Simulation summary

* PbSc2Te4, nanosheet: PBEsol (remark: without LO-TO splitting) highest phonon wavenumber at q = 0 (without LO–TO splitting) 237 1/cm
* rock-salt HfC (space group Fm-3m), -3% uniaxial strain along [001], other dimensions held: PBEsol (remark: without LO-TO splitting) highest phonon wavenumber at q = 0 (without LO–TO splitting) 547 1/cm
* Al2S3 (space group R-3c), -3% biaxial strain in the (0001) plane: PET-MAD-S 1.6 (machine-learned potential) (remark: without LO-TO splitting) highest phonon wavenumber at q = 0 (without LO–TO splitting) 449 1/cm
* GaInPSb (space group R3m), +1.6% uniaxial strain along [0001]: PET-MAD-S 1.6 (machine-learned potential) (remark: without LO-TO splitting) highest phonon wavenumber at q = 0 (without LO–TO splitting) 321 1/cm
* FeSi-type RuSi (space group P2_13): r2SCAN (remark: without LO-TO splitting) highest phonon wavenumber at q = 0 (without LO–TO splitting) 446 1/cm
* InGaPAs (space group R3m): LDA (remark: without LO-TO splitting) highest phonon wavenumber at q = 0 (without LO–TO splitting) 350 1/cm
* ZnSnO3 (space group Cm): MACE-MPA-0 (machine-learned potential) (remark: without LO-TO splitting) highest phonon wavenumber at q = 0 (without LO–TO splitting) 649 1/cm
* Zn2SeTe (space group P-4m2): PBE (remark: without LO-TO splitting) highest phonon wavenumber at q = 0 (without LO–TO splitting) 184 1/cm
* FeAgGa2 (space group Amm2): MACE-MPA-0 (machine-learned potential) (remark: without LO-TO splitting) highest phonon wavenumber at q = 0 (without LO–TO splitting) 230 1/cm
* MgCuF3 (space group P2/m): PET-MAD-S 1.6 (machine-learned potential) (remark: without LO-TO splitting) highest phonon wavenumber at q = 0 (without LO–TO splitting) 628 1/cm
* TiGe (space group F-43m): MACE-MPA-0 (machine-learned potential) (remark: without LO-TO splitting) highest phonon wavenumber at q = 0 (without LO–TO splitting) 227 1/cm
* SiO2 (space group P6222), +1.5% biaxial strain in the (10-10) plane: Vashishta (force field) (remark: without LO-TO splitting) highest phonon wavenumber at q = 0 (without LO–TO splitting) 576 1/cm [observed: unstrained SiO2 (rutile (stishovite), P42/mnm): highest zone-centre phonon 967 cm⁻¹ (Raman scattering)]